r2SCAN meta-GGA run on tetragonal ZnPt2MgBa (I-4m2, no. 119), neutral v_Mg center, 25-atom simulation cell finished: density of states within about 0.4 eV of the Fermi energy = 0.310 states/eV per atom
rev-vdW-DF2 run on monoclinic Pd8BaP2 (C2/m, no. 12), neutral v_Pd center (site 3 of 4), 33-atom simulation cell finished: density of states within about 0.4 eV of the Fermi energy = 0.448 states/eV per atom
r2SCAN meta-GGA run on Zr6Sn2O (P4/mnc), neutral Sn-on-Zr antisite (14-fold site), 36-atom cell finished: density of states within about 0.4 eV of the Fermi energy = 0.676 states/eV per atom
vdW-DF3-opt2 run on monoclinic ZrHfS2Se2 (Cm, no. 8), freestanding sheet, 1L (remark: doubtful: it includes the strain energy of another functional's geometry) finished: ΔE_f = -1.47 eV/atom
HSE06 hybrid DFT run on rhombohedral Al2B2P3Sb (R3m, no. 160), neutral v_P center (site 3 of 3), 32-atom simulation cell finished: calculated largest energy gap near the Fermi level = 0.636 eV, calculated E_LUMO − E_HOMO = 0.636 eV, total spin moment m_s of the cell = 1 Bohr magnetons, maximum site-projected spin moment = 0.320 Bohr magnetons
HSE06 hybrid DFT run on hexagonal Bi5La3Mg (P63/mcm, no. 193), Ge_Bi center (8-fold site), 1 out of 20 finished: density of states within about 0.4 eV of the Fermi energy = 0.506 states/eV per atom
r2SCAN meta-GGA run on cubic Cu7Ge (Fm-3m, no. 225), neutral v_Cu center (next to 12 Cu), 32-atom simulation cell finished: density of states within about 0.4 eV of the Fermi energy = 0.269 states/eV per atom
HSE06 hybrid DFT run on AcFI2, Br_I center in a sheet, 1 out of 18 finished: electron affinity χ = 2.93 eV
r2SCAN meta-GGA run on hexagonal Ga2VZr6 (P-62m, no. 189), (10-10)-oriented surface, 13.0 Å thin film finished: density of states within about 0.2 eV of the Fermi energy = 0.938 states/eV per atom
r²SCAN+SOC run on tetragonal Sc4AsSe4 (I4/m, no. 87) finished: density of states within about 0.4 eV of the Fermi energy = 0.332 states/eV per atom
HSE06 hybrid DFT run on rhombohedral indium(III) sulfide (R-3c, no. 167) finished: average volume per atom = 22.1 Å3/atom [observed: volume 21.83 Å³/atom (diffraction)]
DFT-LDA run on monoclinic SnGe3Si9C (Cm, no. 8) finished: density of states within about 0.4 eV of the Fermi energy = 0.075 states/eV per atom